Computed values

- beta-RbMnCl3·2H2O: r2SCAN+U hole mass (at 7° from [011]) 18 m_e, hole mass (at 16° from [110]) 31 m_e
- Br4CsFeTl (space group P2_1/m, monoclinic): r2SCAN+U+rVV10 hole mass (at 2° from the normal to the ab plane) 20 m_e
- ClMg2N (space group R-3m, rhombohedral): DFT-r2SCAN hole mass (in the ab plane) 1.2 m_e
- AsCd4ITe2 (space group I-42m, tetragonal): r2SCAN+rVV10 hole mass (in the ab plane) 0.56 m_e, hole mass (along c) 0.74 m_e
- Ga2MgSe2Te2 (space group C2, monoclinic): r2SCAN+rVV10 hole mass (at 3° from a) 0.21 m_e, hole mass (along b) 1.1 m_e, hole mass (at 3° from the normal to the ab plane) 7.1 m_e
- AlICl6 (space group P21): r2SCAN+rVV10 hole mass (normal to the bc plane) 3.8 m_e, hole mass (along b) 4.4 m_e, hole mass (along c) 6.7 m_e
- rhombohedral S2W: r2SCAN+rVV10 hole mass (in the ab plane) 0.64 m_e, hole mass (along c) 0.74 m_e; vs lab value: S2W (single layer, P63/mmc): hole mass 0.4 m_e (monolayer, film, 110 K, ARPES); S2W (single-layer 2H, P63/mmc): hole mass 0.45 m_e (monolayer, doped, 85 K, ARPES)
- BaGe7P12 (space group R-3, rhombohedral): DFT-r2SCAN hole mass (in the ab plane) 0.57 m_e, hole mass (along c) 0.54 m_e
- ordered In0.5Al0.5Te (space group I-42d, tetragonal): r2SCAN+rVV10 hole mass (in the ab plane) 0.57 m_e, hole mass (along c) 0.60 m_e
- Ra2NpCmO6 (space group C2/m, monoclinic): DFT-r2SCAN hole mass (along c) 5.0 m_e, hole mass (along b) 11 m_e
- RaLaCo2O5 (space group C2/m): r2SCAN+U hole mass (at 6° from [101]) 2.7 m_e, hole mass (at 7° from [10−1]) 12 m_e, hole mass (along b) 18 m_e
- AgCl2O6S2 (space group P-1, triclinic): r2SCAN+rVV10 hole mass (at 5° from the normal to the ac plane) 2.8 m_e, hole mass (at 5° from a) 6.2 m_e, hole mass (at 4° from the normal to the ab plane) 30 m_e
- AlCuO8S2 (space group C2/m, monoclinic): DFT-r2SCAN hole mass (along b) 8.8 m_e, hole mass (at 9° from the normal to the ab plane) 30 m_e
- C14H18Cl3NO2S (space group P21): r2SCAN+rVV10 hole mass (along b) 3.0 m_e
- Ac3MnGa2O9 (space group C2/m): r2SCAN+U hole mass (at 18° from a) 0.50 m_e, hole mass (at 18° from the normal to the ab plane) 1.9 m_e, hole mass (along b) 2.3 m_e
- K3CrPu2Te6 (space group C2/m): r2SCAN+rVV10 hole mass (along b) 0.19 m_e, hole mass (at 4° from a) 0.44 m_e, hole mass (at 4° from the normal to the ab plane) 4.1 m_e
- H2Li2N2Zn (space group Pbcn, orthorhombic): DFT-r2SCAN hole mass (along c) 0.51 m_e, hole mass (along a) 1.5 m_e, hole mass (along b) 1.8 m_e
- AgBO2 (space group C2/c, monoclinic): r2SCAN+rVV10 hole mass (at 8° from a) 1.8 m_e, hole mass (along b) 2.0 m_e, hole mass (at 8° from the normal to the ab plane) 3.4 m_e
- CdMnO6Po (space group P-31c, trigonal): DFT-r2SCAN hole mass (in the ab plane) 4.5 m_e, hole mass (along c) 3.1 m_e
- TiVF6 (space group R-3): r2SCAN+U hole mass (in the ab plane) 12 m_e, hole mass (along c) 7.5 m_e
- ordered Mg0.4Zn0.6Se0.2S0.8 (space group I-4m2, tetragonal): DFT-r2SCAN hole mass (in the ab plane) 1.2 m_e, hole mass (along c) 2.0 m_e
- Ca2Cl7Cs2Rb (space group I4/mmm, tetragonal): r2SCAN+rVV10 hole mass (in the ab plane) 4.5 m_e, hole mass (along c) 22 m_e
- RbAgScBr5 (space group C2/c): r2SCAN+rVV10 hole mass (at 9° from a) 1.2 m_e, hole mass (at 9° from the normal to the ab plane) 2.0 m_e, hole mass (along b) 2.9 m_e
- LiPSr (space group P-6m2, hexagonal): DFT-r2SCAN hole mass (in the ab plane) 0.56 m_e, hole mass (along c) 1.0 m_e